Task: estimate the r2SCAN+D4 result for C3H3PN2 in Cm.
Answer: calculated band gap 4.39 eV

Task: estimate the GGA-PBE result for Be7Se2Br10 in P1.
Answer: net spin moment 0.00 μB/atom

Q: What does HSE give for N2 Na1 Sb1 in R-3m?
A: The calculated band gap is 2.85 eV.

Q: What does r²SCAN give for Al3 Mn2 Th1 in P6/mmm?
A: The largest local moment is 3.42 Bohr magnetons, the net magnetization is 0.72 T, the absolute DOS spin polarization at E_F is 47 % and the energy of the lowest non-ferromagnetic order relative to the ferromagnetic state is 68.4 meV per magnetic atom.

Q: What does r2SCAN+rVV10 give for Cs2CuInCl6 in Imm2?
A: The cell volume per atom is 27.1 Å3/atom.

Q: What does r²SCAN give for Li1 Na1 Te4 Y2 in Imma?
A: The net spin moment is 0.00 μB/atom.

Q: What does r2SCAN+rVV10 give for Cl1 F1 N2 Ti2 in P21/m?
A: The enthalpy of formation is -2.19 eV atom⁻¹.

Task: estimate the r2SCAN+rVV10 result for Mo2 S6 Si1 in Aem2.
Answer: net spin moment 0.00 μB/atom

Task: estimate the r²SCAN result for Ge1 Pb1 S3 in Cmce.
Answer: D_calc 4.58 g cm⁻³, formation energy with respect to competing phases 28 meV per atom and E_coh 3.63 eV atom⁻¹
Experimentally, Ge1 Pb1 S3 (monoclinic, P21/c) has a density of 5.05 g/cm³.

Task: estimate the r2SCAN+rVV10 result for As2 Ca1 Mn2 in P-3m1.
Answer: largest local moment 4.02 Bohr magnetons, net magnetization 0.00 T and energy of the lowest non-ferromagnetic order relative to the ferromagnetic state -342 meV per magnetic atom

Task: estimate the r²SCAN result for Co1 Ga2 Mn5 in Pmm2.
Answer: net spin moment 0.62 μB/atom

Q: What does r²SCAN give for ordered K0.5Li0.5N3 in I4/mcm?
A: The enthalpy of formation is -0.16 eV atom⁻¹.

Task: estimate the r²SCAN result for Ga1 Ge2 Sb1 in Pmn21.
Answer: net spin moment 0.00 μB/atom

Task: estimate the r2SCAN+rVV10 result for Np2 S1 Se4 in P42/nmc.
Answer: enthalpy of formation -1.47 eV atom⁻¹

Q: What does r²SCAN give for As1 Na1 Rh1 in Cmcm?
A: The D_calc is 5.92 g cm⁻³, the formation energy with respect to competing phases is 109 meV per atom, the E_coh is 3.61 eV atom⁻¹ and the density of states at the Fermi level is 0.50 per eV per atom.

Q: What does r2SCAN+rVV10 give for Cr1 F5 Mn1 O1 in P1?
A: The largest local moment is 3.25 Bohr magnetons, the net magnetization is 0.00 T and the energy of the lowest non-ferromagnetic order relative to the ferromagnetic state is -4 meV per magnetic atom.

Q: What does r2SCAN+rVV10 give for Cr1 S3 V1 in R3c?
A: The largest local moment is 2.82 Bohr magnetons, the net magnetization is 0.68 T, the absolute DOS spin polarization at E_F is 100 % and the energy of the lowest non-ferromagnetic order relative to the ferromagnetic state is 1.6 meV per magnetic atom.

Q: What does r2SCAN+D4 give for Mo2N2ICl5 in P-1?
A: The net spin moment is 0.00 μB/atom.

Task: estimate the rev-vdW-DF2 result for Cl4 I4 Si3 in C2.
Answer: calculated band gap 1.73 eV

Task: estimate the r2SCAN+U result for NiCl2 (nickel(II) chloride) in P63mc (remark: the magnetic order is undecided).
Answer: largest local moment 1.67 Bohr magnetons, net magnetization 0.00 T and energy of the lowest non-ferromagnetic order relative to the ferromagnetic state 0.0 meV per magnetic atom
Experimentally, NiCl2 (CdCl2 type, R-3m) has an ordered moment of 2.11 μB (for Ni).

Task: estimate the r2SCAN+U result for Cr1 K1 O4 Rb2 in P21.
Answer: first-step weight loss due to O2 release 2.0 %

Task: estimate the GGA-PBE result for C15 ZrCo2.
Answer: enthalpy of formation -0.33 eV atom⁻¹
As measured, it has a formation enthalpy of -107 kJ/mol (298 K, direct synthesis calorimetry).

Task: estimate the HSE result for Co1 K1 O2 in I-42d.
Answer: cell volume per atom 15.1 Å3/atom
Experiment gives Co1 K1 O2 (P4/nmm) a volume of 14.36 Å³/atom (diffraction).

Q: What does G0W0 with the Bethe-Salpeter equation (from r2SCAN) give for LiGaO2 in Pna21?
A: The calculated optical energy gap from BSE on top of G0W0 is 5.63 eV, the energy of the lowest-lying direct excitonic state at the G₀W₀+BSE level is 5.63 eV and the calculated excitonic binding energy entering the optical bandgap is 0.50 eV.
When it is measured, the optical gap is 5.6 eV (at an unstated temperature, on a sample made by ion exchange).